Computed values

With DFT (PBEsol), we obtain for trigonal Ta₂ZrWC₂ (P3m1) (on the lattice of Ta2NbWC2) a calculated electronic band gap of 0.00 eV.
Calculations on triclinic C₄F₁₂P₂ (P1̄) with HSE06+D3(BJ) yield a calculated electronic band gap of 5.23 eV.
Calculations on orthorhombic IrPt₂Ag (Pmmm) with PBEsol+SOC yield a calculated electronic band gap of 0.00 eV.
Calculations on CrRh2 (C2/m) with HISS yield a calculated electronic band gap of 0.00 eV.
With r2SCAN meta-GGA, we obtain for wurtzite GaP (P63mc) (+1.5% biaxial strain in the (11-20) plane) a calculated electronic band gap of 1.60 eV. Experiment gives GaP (P63mc) a band gap of 2.19 eV (nanostructure, film, 10 K, photoluminescence excitation).
Calculations on rhombohedral Y₂SH₄ (R3̄m) with DFT-LDA yield a calculated electronic band gap of 0.61 eV.
Calculations on monoclinic Sn₄S₂SeTe (Cm) with DFT (PBEsol) yield a calculated electronic band gap of 0.00 eV.
Calculations on tetragonal TiGeO₄ (I4̄m2) with optB88-vdW yield a calculated electronic band gap of 2.47 eV.
Calculations on 3R-tungsten disulfide (R3m) (+3.6% uniaxial strain along [11-20]) with DSH yield a calculated electronic band gap of 1.46 eV. In experiments on unstrained WS2 (3R, R3m), the optical gap is 2.07 eV.
Calculations on rhombohedral Ga₂Al₃P₃As₂ (R3m) with HSE03+SOC yield a calculated electronic band gap of 1.61 eV.
Calculations on SrClBr (P21/m) with DFT (PBEsol) yield a calculated electronic band gap of 4.93 eV.
Calculations on cubic MgTlF₃ (Pm3̄m) with HSE06 hybrid DFT yield a calculated electronic band gap of 5.25 eV.
With DD-RSH-CAM, we obtain for triclinic Al₂SeSH₂ (P1) a calculated electronic band gap of 3.39 eV.
With r²SCAN+D3(BJ)-ATM, we obtain for BaY2O4 (Fd-3m) a calculated electronic band gap of 3.92 eV.
Calculations on monoclinic Cs₂Li₄LaAcAs₄ (C2/m) with HSE06 hybrid DFT yield a calculated electronic band gap of 1.53 eV.
Calculations on tetragonal FrCsAt₂ (P4/mmm) (-1.6% biaxial strain in the (001) plane) with SCAN0 yield a calculated electronic band gap of 4.53 eV.